Simulation summary

We ran GLLB-SC on trigonal ordered Ga₀.₅Al₀.₅N [P3m1, No. 156] ((0001) plane strained biaxially by +1.6%) and found that its calculated E_gap is 4.25 eV.
We ran PW91 on cubic MgCr₂Se₄ [Fd3̄m, No. 227] and found that its calculated E_gap is 0.81 eV.
When trigonal ordered Mg₀.₅Cd₀.₅S₀.₅Se₀.₅ [P3m1, No. 156] ((101̄0) plane strained biaxially by -2.4%) is calculated with r2SCAN+D3(BJ), the calculated E_gap is 1.87 eV.
We ran r2SCAN meta-GGA on cubic CsMnF3 [Pm-3m] (on the lattice of CsCdF3) and found that its calculated E_gap is 3.02 eV.
When trigonal WNb₃S₇Se [P3m1, No. 156] ((0001) plane strained biaxially by +1%) is calculated with GFN1-xTB (tight binding), the calculated E_gap is 0.00 eV.
When monoclinic TaPtTe₄ [P2/m, No. 10] (at 6 GPa) is calculated with optB88-vdW, the calculated E_gap is 0.00 eV.
When tetragonal ordered Ca₀.₅Sr₀.₅SnO₃ [P4/mmm, No. 123] is calculated with AM05, the calculated E_gap is 0.93 eV.
We ran HSE06@PBE on PbCd2F6 [I4/mmm] and found that its calculated E_gap is 4.03 eV.
When rhombohedral Cs₂GeCl₃I₃ [R3m, No. 160] (with the lattice vectors of Cs₂SnCl₃I₃) is calculated with DFT (PBE), the calculated E_gap is 0.32 eV.
When SrMgOS [R3m] is calculated with DFT (PBE), the calculated E_gap is 2.27 eV.
When WSSe [P-6m2] (-0.8% biaxial strain in the (0001) plane) is calculated with HSE06@PBE, the calculated E_gap is 0.99 eV. Measurements on WSSe (P3m1) find an optical gap of 1.9 eV (film, 1 layer, 0 K, photoluminescence).
We ran vdW-DF2 on hexagonal CdIn₂HfO₆ [P6̄m2, No. 187] (with the lattice vectors of MgIn₂HfO₆) and found that its calculated E_gap is 0.00 eV.
When rock-salt BN is calculated with DFT (PBE), the calculated E_gap is 1.14 eV. Experimentally, BN (phase not stated) has a band gap of 6.0 eV (indirect).
When GaP ((110) plane strained biaxially by -1%) is calculated with PW91, the calculated E_gap is 1.47 eV. In the lab, unstrained GaP (zincblende, F-43m) shows a band gap of 2.27 eV (300 K).
We ran RPBE on monoclinic ordered W₀.₅Mo₀.₅O₂ [Cm, No. 8] and found that its calculated E_gap is 0.81 eV.
When tetragonal Al₃PAs₂ [I4̄m2, No. 119] (-0.75% uniaxial deformation along [100]) is calculated with HSE06@PBE, the calculated E_gap is 2.09 eV.
We ran HSE06@PBE on KGaF4 [I4/mcm] (on the lattice of KAuF4) and found that its calculated E_gap is 6.70 eV.
When cubic perovskite CsCaF₃ [Pm3̄m, No. 221] ((001) plane strained biaxially by +3%) is calculated with TPSS, the calculated E_gap is 7.07 eV.
We ran HSE06 hybrid DFT on tetragonal SrFeCO₂ [P4/mmm, No. 123] (moments aligned ferromagnetically) and found that its calculated E_gap is 0.00 eV.
When tetragonal ordered In₀.₈₇₅Al₀.₁₂₅As [P4̄2m, No. 111] is calculated with DFT (PBE), the calculated E_gap is 0.00 eV.
We ran HSE06@PBE on an ultrathin sheet of ordered GeSe₀.₅Te₀.₅ (biaxial in-plane strain ε = +6%) and found that its calculated E_gap is 1.40 eV.
We ran DFT-LDA on hexagonal TiCo₆Si₆ [P6/mmm, No. 191] and found that its calculated E_gap is 0.00 eV.
We ran DFT (PBEsol) on orthorhombic PdPt₅Ge₃ [Amm2, No. 38] (at 8 GPa) and found that its calculated E_gap is 0.00 eV.
We ran PBE0 on trigonal In₂AlSbAs₂ [P3m1, No. 156] ((0001) plane strained biaxially by +0.8%) and found that its calculated E_gap is 0.00 eV.